Simulation summary

When Sr2W3O8 [C2/m, monoclinic] ((010) biaxial strain, ε∥ = -3.6%, ε⊥ = 0) is calculated with vdW-DF-cx, the DOS near EF (about ±0.4 eV) is 0.122 states/eV per atom.

When Sb4S3 [R-3m, rhombohedral] ((0001) plane strained biaxially by -0.5%) is calculated with r²SCAN+D3(BJ), the lattice constant a is 3.996 Å, the c-axis length is 79.54 Å, the crystal density is 5.284 g/cm³, the average nearest-neighbor distance ⟨dNN⟩ is 2.754 Å, the minimum distance from S to its nearest neighbors is 2.672 Å and the maximum distance from S to its first-shell neighbors is 2.908 Å.

We ran WC on Co3GeSi [Cmcm, orthorhombic] and found that its DOS near EF (about ±0.2 eV) is 0.612 states/eV per atom, its near-EF spin polarization is -10.36 % and its highest spin magnetic moment among all atomic sites is 0.555 Bohr magnetons.

We ran HSE06 hybrid DFT on BAs [P42/mnm] and found that its calculated lowest direct bandgap is 1.860 eV and its direction-averaged hole mass mh (harmonic mean) is 0.298 mₑ. Experiment gives BAs (zinc blende, F-43m) a smallest direct gap of 4.12 eV (300 K, spectroscopic ellipsometry).

When NaTaF6 (sodium hexafluorotantalate) [Fm-3m, cubic] ((111) plane strained biaxially by +1%) is calculated with HSE06 hybrid DFT, the calculated lowest direct bandgap is 8.593 eV, the E_strained − E_unstrained is 0.056 meV atom⁻¹ and the direction-averaged in-plane stress σip (positive for tension) is 0.219 GPa.

We ran r2SCAN meta-GGA on ZrRhGa [P-62m, hexagonal] and found that its DOS near EF (about ±0.2 eV) is 0.567 states/eV per atom, its VRH shear modulus G is 50.55 GPa, its aggregate Young's modulus Y (VRH) is 137.3 GPa, its stiffness matrix element C11 is 248.9 GPa, its stiffness matrix element C12 is 121.8 GPa and its stiffness matrix element C13 is 146.4 GPa.

We ran GGA-PBEsol on beta-gallium nitride (-0.8% [110] uniaxial strain) and found that its crystal density is 6.134 g/cm³, its average nearest-neighbor distance ⟨dNN⟩ is 1.944 Å, its minimum distance from N to its nearest neighbors is 1.944 Å, its maximum distance from N to its first-shell neighbors is 1.947 Å and its average lateral strain is 0.206 %. In the lab, unstrained GaN (zincblende, F-43m) shows a density of 6.095 g/cm³.

When MnFeHfSn2 [I-4m2, tetragonal] is calculated with HSE06 hybrid DFT, the calculated E_gap is 0.00 eV.

We ran r2SCAN meta-GGA on MgSc2Co [P4/mmm, tetragonal] and found that its compression modulus is 65 GPa.

When ordered ZnAs0.75P1.25 [P1, triclinic] is calculated with DFT-LDA (remark: doubtful: it includes the strain energy of another functional's geometry), the E_form is -0.07 eV atom⁻¹.

We ran HSE06+D3 on HgBrI [Cmc21, orthorhombic] (P = 2 GPa) and found that its calculated E_gap is 2.85 eV. Experimentally, HgBrI (alloy, Cmc21) at ambient pressure has a band gap of 2.7 eV (approximate absorption edge from UV-vis diffuse reflectance).

When MgNi2Al [P4/mmm, tetragonal] is calculated with vdW-DF-cx, the average volume per atom is 12.8 A^3/atom.

We ran rVV10 on TiVS4 [P-3m1, trigonal] (at the lattice parameters of HfVS4) and found that its DOS near EF (about ±0.2 eV) is 0.370 states/eV per atom, its near-EF spin polarization is 78.85 %, its highest spin magnetic moment among all atomic sites is 1.143 Bohr magnetons, its magnetocrystalline anisotropy energy (positive for an easy axis) is -0.006 meV atom⁻¹, its uniaxial magnetocrystalline anisotropy constant Ku (positive for easy axis) is -0.051 MJ/m³ and its orbital contribution to the magnetic moment of the most magnetic element is -0.015 Bohr magnetons.

When YGeTeO6 [P312, trigonal] is calculated with MACE-MPA-0 (machine-learned potential), the compression modulus is 130 GPa.

We ran RPA@r²SCAN on ζ-Ti4N3 and found that its E_form is -1.59 eV atom⁻¹.

We ran GGA-PBEsol on Na2ScCoO4 [P2/m] and found that its direction-averaged hole mass mh (harmonic mean) is 3.019 mₑ.